When Ba(N3)Br [P21/m] is calculated with HSE06, the computed least direct gap is 5.22 eV, the computed band gap with spin-orbit coupling is 5.08 eV and the computed least direct gap with spin-orbit coupling is 5.09 eV. When Ba2OTe [P4/nmm] is calculated with GW (G0W0@r2SCAN), the computed least direct gap is 3.26 eV, the quasiparticle weight at valence top is 0.77, the quasiparticle weight at conduction bottom is 0.82, the computed band gap with spin-orbit coupling is 3.08 eV and the computed least direct gap with spin-orbit coupling is 3.08 eV. In the lab, it shows an optical gap of 2.93 eV (for light polarised perpendicular to c, at an unstated temperature, by optical absorption, on a thin flake of a single crystal) and an optical gap of 3.0 eV (approximate value). When Sr2YbRuO6 [P2_1/c] is calculated with HSE06, the computed least direct gap is 2.75 eV. When Tb(HSeO3)(SeO3)·2H2O [P2_12_12_1] is calculated with HSE06 (remark: 4f levels left out), the computed least direct gap is 6.26 eV.